First-principles data

r²SCAN run on TlTeS [#1], (001) plane strained biaxially by +2.25% finished: a-axis length = 4.696 Å, cell length b = 7.025 Å, lattice parameter c = 6.908 Å, crystallographic density D_x = 6.176 g/cm3, mean nearest-neighbour distance = 2.676 Å, minimum first-shell distance around Te = 2.384 Å
r²SCAN run on Sc2Se3 [Immm] finished: a-axis length = 3.831 Å, cell length b = 5.395 Å, lattice parameter c = 11.90 Å, crystallographic density D_x = 4.414 g/cm3, mean nearest-neighbour distance = 2.691 Å [lab value: Sc2Se3 (Sc2S3 type, orthorhombic, Fddd): density 4.55 g/cm³ (298 K)]
r²SCAN run on CaMgAu₂Zn [#22] finished: a-axis length = 5.800 Å, cell length b = 5.806 Å, lattice parameter c = 12.39 Å, crystallographic density D_x = 8.338 g/cm3, mean nearest-neighbour distance = 2.785 Å, average bond length from Au to its 5 closest atoms = 2.693 Å
r²SCAN run on TiTa₂Nb₃ [#123] finished: a-axis length = 3.300 Å, lattice parameter c = 9.838 Å, crystallographic density D_x = 10.67 g/cm3, mean nearest-neighbour distance = 2.842 Å, minimum first-shell distance around Nb = 2.832 Å, d_max from Nb to its first coordination shell = 2.866 Å
HSE run on wurtzite GaAs [P63mc], -1.5% biaxial strain in the (11-20) plane finished: a-axis length = 3.970 Å, lattice parameter c = 6.500 Å, crystallographic density D_x = 5.350 g/cm3, mean nearest-neighbour distance = 2.434 Å, minimum first-shell distance around As = 2.434 Å, d_max from As to its first coordination shell = 2.448 Å [lab value: unstrained GaAs (P63mc): a = 3.989, c = 6.564 Å (powder); unstrained GaAs (cubic, F-43m): density 5.3 g/cm³ (single crystal)]
r²SCAN run on CsLaO₂ [#166] finished: a-axis length = 3.768 Å, lattice parameter c = 20.71 Å, crystallographic density D_x = 5.943 g/cm3, mean nearest-neighbour distance = 2.642 Å
r²SCAN run on CdZn₃O₄ [#115] finished: a-axis length = 3.289 Å, lattice parameter c = 9.454 Å, crystallographic density D_x = 6.047 g/cm3, mean nearest-neighbour distance = 2.003 Å
r²SCAN run on Cd₂Hg₂Se₃Te [#160] finished: a-axis length = 4.434 Å, lattice parameter c = 43.29 Å, crystallographic density D_x = 6.695 g/cm3, mean nearest-neighbour distance = 2.683 Å